DFT results

Q: What does WC give for VFePdNi (P2/m) (on the lattice of MnFePdNi)?
A: The net magnetic moment is 0.60 μB/atom.

Q: What does HSEsol give for W6Fe7 (R-3m)?
A: The net magnetic moment is 1.44 μB/atom.

Task: estimate the r2SCAN-L result for As3 P1 Se2 Te4 (Cm) (in the Te4As3PS2 lattice).
Answer: calculated smallest direct gap 0.411 eV

Q: What does r2SCAN give for Mn7 S2 Te5 (R3m) (in the Zn7S2Te5 lattice)?
A: The net magnetic moment is 2.48 μB/atom.

Q: What does PET-OMat-S (machine-learned potential) give for Cr2 V2 W1 (R-3m)?
A: The lowest optical phonon at the zone centre (negative if imaginary) is 202.9 cm⁻¹.

Task: estimate the r2SCAN result for Al15 La3 O37 Si5 (Cc) (remark: doubtful: the cell isn't fully relaxed).
Answer: volume 10.2 Å³/atom

Experiment gives Pt3 V1 (phase not stated) an ordered moment of 1 μB (for V, 1.7 K, atomically ordered).
Task: estimate the WC result for Pt3 V1 (P6_3/mmc) (FM state).
Answer: density of states within about 0.2 eV of the Fermi level 1.025 states/eV per atom, spin polarisation near the Fermi level 33.47 % and largest spin moment on one atom 0.848 μB

Experimentally, C8H26Ga2N4 (P-1) has a volume of 9.65 Å³/atom (213 K, diffraction).
Q: What does HSE06+D3 give for C8H26Ga2N4 (P-1)?
A: The volume is 8.4 Å³/atom.